DFT results

Experimentally, GaAlO3 (alloy, R-3c) has a band gap of 6.45 eV (film, XPS energy-loss onset). When beta-GaAlO₃ (applied [010]–[001] shear of +3.6%) is calculated with HSE06@PBE, the computed minimum direct band gap is 5.372 eV.
We ran GGA-PBE on La2ScInO6 in P21/c (+1.12% shear strain between [010] and [001]) and found that its computed minimum direct band gap is 3.510 eV.
When ordered Mg₀.₂₅Cd₀.₅Hg₀.₂₅Se in Pmm2, no. 25 (uniaxial strain ∥ [010]: -3%) is calculated with GGA-PBEsol, the computed minimum direct band gap is 0.357 eV.
We ran HSE06@PBE on KAgBr2 in P-3m1 (-1.5% biaxial strain in the (0001) plane) and found that its computed minimum direct band gap is 3.694 eV.
When ordered In₀.₅Ga₀.₅P₀.₅As₀.₅ in R3m, no. 160 (under uniaxial strain of +1.5% in the [112̄0] direction, other dimensions fixed) is calculated with GGA-PBE (remark: doubtful: the gap is so narrow that the bands may be crossed or inverted), the computed minimum direct band gap is 0.081 eV.
When W₂MoO₉ in P3̄m1, no. 164 (uniaxial strain ∥ [0001]: +0.8%) is calculated with GGA-PBEsol, the computed minimum direct band gap is 0.503 eV.
When an atomically thin sheet of ordered MgCl₀.₅Br₁.₅ is calculated with HSE06, the computed minimum direct band gap is 5.957 eV.
When Zn2SnSiO6 in R3 (+2.4% biaxial strain in the (0001) plane) is calculated with PBE0@PBE, the computed minimum direct band gap is 4.734 eV.
We ran HSE06@PBE on cesium calcium tribromide (CsCaBr₃) in P6₃/mmc, no. 194 and found that its computed minimum direct band gap is 5.638 eV.
When In₆AlAs₇ in Cm, no. 8 (uniaxial strain ∥ [100]: +1.6%) is calculated with HSE03, the computed minimum direct band gap is 0.446 eV.
We ran HSE06@PBE on H2ZnSO5 in P-1 (-2.4% biaxial strain in the (100) plane) and found that its computed minimum direct band gap is 6.760 eV.
We ran HSE06@PBE on Cs2CdSe2O6 in R-3m and found that its computed minimum direct band gap is 5.558 eV.
When ScPtSb in F4̄3m, no. 216 (using the ScNiSb cell parameters) is calculated with LDA, the computed minimum direct band gap is 1.575 eV.
In the lab, HfO2 (phase not stated) shows a smallest direct gap of 5.9 eV. When t-hafnium(IV) oxide is calculated with AM05, the computed minimum direct band gap is 4.683 eV.
In the lab, unstrained CsCu2Br3 (Cmcm) shows an optical gap of 3.89 eV (powder, photoluminescence excitation peak at room temperature). When CsCu₂Br₃ in Cmcm, no. 63 (uniaxial strain ∥ [010]: -1%) is calculated with PBE+D3(BJ), the computed minimum direct band gap is 1.457 eV.
When In0.25Ga0.75N (alloy, wurtzite, P63mc) is measured, the band gap is 2.71 eV (film, spectroscopic ellipsometry). When InGa3N4 in Pm is calculated with GW (G₀W₀@PBE), the computed minimum direct band gap is 1.546 eV.
As measured, Ga0.6Al0.4Sb (alloy, F-43m) has a band gap of 1.16 eV (300 K, cast ingot, p-type 8.6e17 to 2.8e18 cm-3, optical). When ordered Ga₀.₆Al₀.₄Sb in C2, no. 5 is calculated with TPSS, the computed minimum direct band gap is 0.742 eV.
We ran HSEsol on MoCrO₅S in Pm, no. 6 (ε_biax = -1.5% in the (001) plane, all other strains zero) and found that its computed minimum direct band gap is 2.163 eV.
Measurements on AgGaS2 (I-42d) find a band gap of 2.76 eV (298 K). We ran r²SCAN on tetragonal silver gallium disulfide and found that its computed minimum direct band gap is 1.541 eV.
When Sr₂CP₂Cl₂ in C2/m, no. 12 (-2% isotropic strain within the (001) plane) is calculated with LDA, the computed minimum direct band gap is 1.516 eV.
As measured, InGaO3 (β-Ga2O3 type, C2/m) has a band gap of 3.3 eV (approximate). When InGaO₃ II is calculated with PBE0@PBE, the computed minimum direct band gap is 4.094 eV.
In the lab, MgZnO2 (alloy, P63mc) shows a band gap of 4.5 eV (film). We ran LDA+U on MgZnO2 in R-3m and found that its computed minimum direct band gap is 3.516 eV.
We ran GW (G₀W₀@PBE) on HfSiC₂ in R3m, no. 160 (external pressure of 9 GPa) and found that its computed minimum direct band gap is 1.650 eV.
In the lab, SiC (3C, F-43m) shows a smallest direct gap of 6.0 eV (298 K). We ran PBE0@PBE on 4H-carborundum and found that its computed minimum direct band gap is 5.046 eV.